Al4ZnSb4S (R3m), on the lattice of ZnAl4As4S
functional: DSH
calculated smallest direct gap: 0.950 eV

Ga2PtLa (Cmmm), -1.5% biaxial strain in the (010) plane
functional: r2SCAN meta-GGA
volume: 20.8 Å³ per atom

RuNbSi (P-62m), on the lattice of HfRuSi
functional: WC
calculated band gap: 0.00 eV
experiment: unstrained RuNbSi (TiFeSi type, oI36, Ima2): band gap = 0 eV (a metal, no gap)

Ga2Li2YCa (P-3m1)
functional: DFT-LDA
density of states within about 0.2 eV of the Fermi level: 0.724 states/eV per atom

Cu3As2O8 (P-1), -0.75% uniaxial strain along [100]
functional: r2SCAN meta-GGA
remark: not the ground state
volume: 11.8 Å³ per atom
experiment: unstrained Cu3As2O8 (P21/c): volume = 11.37 Å³/atom (diffraction)

TiCdN2 (I41/amd)
functional: DFT (PBEsol)
remark: without LO-TO splitting
highest zone-center phonon: 554 cm⁻¹

OsS2Cl12 (C2/m), on the lattice of OsS2Br12
functional: HSE06 hybrid DFT
calculated band gap: 1.32 eV

γ′-Co3Ti, +1.5% biaxial strain in the (110) plane
functional: WC
density of states within about 0.2 eV of the Fermi level: 1.240 states/eV per atom
mean Fermi velocity: 2.327 10⁵ m/s
spin polarisation near the Fermi level: -56.74 %
largest spin moment on one atom: 1.075 μB